How well do first-principles methods describe NaAgF4 (I4/mcm)?

Volume
- measured: 13.50 Å³/atom (diffraction)
- calculated, PBEsol: 13.5 Å³/atom
- calculated, HSE06: 13.83 Å³/atom
- calculated, r2SCAN+D3(BJ): 12.93 Å³/atom
- calculated, r2SCANh: 13.1 Å³/atom
- calculated, r2SCAN+rVV10: 12.83 Å³/atom
- calculated, PET-MAD-S 1.6 (machine-learned potential): 13.35 Å³/atom
- calculated, PBE: 14.42 Å³/atom
- calculated, MS0: 13.25 Å³/atom
- calculated, r2SCAN: 13.17 Å³/atom
- calculated, LDA: 12.22 Å³/atom